First-principles data

When Bi1 O12 Y6 in R-3 (-3% biaxial strain in the (11-20) plane) is calculated with DFT (PBEsol) (remark: without LO-TO splitting), the highest phonon wavenumber at q = 0 (without LO–TO splitting) is 652 1/cm.

When Au1 C2 S1 Ti4 in P-6m2 is calculated with MACE-MPA-0 (machine-learned potential) (remark: without LO-TO splitting), the highest phonon wavenumber at q = 0 (without LO–TO splitting) is 470 1/cm.

We ran PET-OMat-S (machine-learned potential) on Hg1 Mg2 Zr2 in I4/mmm (remark: without LO-TO splitting) and found that its highest phonon wavenumber at q = 0 (without LO–TO splitting) is 249 1/cm.

When S8 Si1 V4 in F-43m is calculated with PET-OMat-S (machine-learned potential) (remark: without LO-TO splitting), the highest phonon wavenumber at q = 0 (without LO–TO splitting) is 456 1/cm.

When S1 Se1 W1 in P-6m2 (+3.6% shear strain between [1-100] and [0001]) is calculated with DFT-LDA (remark: without LO-TO splitting), the highest phonon wavenumber at q = 0 (without LO–TO splitting) is 431 1/cm. As measured, S1 Se1 W1 (Janus 2H-type monolayer, P3m1) has a highest zone-centre phonon of 420 cm⁻¹ (monolayer, 298 K, Raman).

When Al1 Au1 V1 in P6<sub>3</sub>/mmc is calculated with DFT (PBEsol) (remark: not the ground state; without LO-TO splitting), the highest phonon wavenumber at q = 0 (without LO–TO splitting) is 322 1/cm.

When ScAlN2 in R3m (+1% biaxial strain in the (0001) plane) is calculated with BEEF-vdW (remark: without LO-TO splitting), the highest phonon wavenumber at q = 0 (without LO–TO splitting) is 669 1/cm.

When KZn2BO3Cl2 in R32 (-0.75% biaxial strain in the (0001) plane) is calculated with HSE06 hybrid DFT (remark: without LO-TO splitting), the highest phonon wavenumber at q = 0 (without LO–TO splitting) is 1297 1/cm.